First-principles data

Compound; Space group; Case; Theory; Volume [Å³ per atom]; observed
Sc5Al2N7; C2/m; -1.5% biaxial strain in the (001) plane; PET-OMat-S (machine-learned potential); 10.5; -
Ru4Ge3Si; R3; (11-20) biaxial strain, ε = -1%; PBE; 14.1; -
MoSe2; P2_1/m; -; r²SCAN+D3(BJ); 20.9; -
BaSnHfTiO6; F-43m; -; MACE-MPA-0 (machine-learned potential); 13.6; -
Co3NiSi4; R3; (0001) biaxial strain, ε = -3%; PET-OMAD-S (machine-learned potential); 10.3; -
SnGe2Si3N8; Pm; external pressure of 10 GPa; PET-OMat-S (machine-learned potential); 11.5; -
Ba2Pd7Hg3O14; C2/m; -1.2% [001] uniaxial strain; PBE; 14.6; unstrained Ba2Pd7Hg3O14 (C2/m): volume = 13.79 Å³/atom (diffraction)
Li5AgCl6; P-3m1; -1.5% uniaxial strain along [1-100]; PET-MAD-S 1.6 (machine-learned potential); 17.5; -
NiAs-type NbS; P6_3/mmc; (0001) biaxial strain, ε = +1%; PBEsol; 15.3; unstrained NbS (P63/mmc): volume = 15.42 Å³/atom (diffraction)
xenotime-type LuPO4; -; -; PET-OMAD-S (machine-learned potential); 11.7; volume = 11.44 Å³/atom (298 K, diffraction)
C54 TiSi2; -; -; PET-OMat-S (machine-learned potential); 14.1; volume = 14.14 Å³/atom (diffraction)
CaF2-type NiSi2; -; -; PET-OMat-S (machine-learned potential); 13.3; volume = 13.17 Å³/atom (diffraction)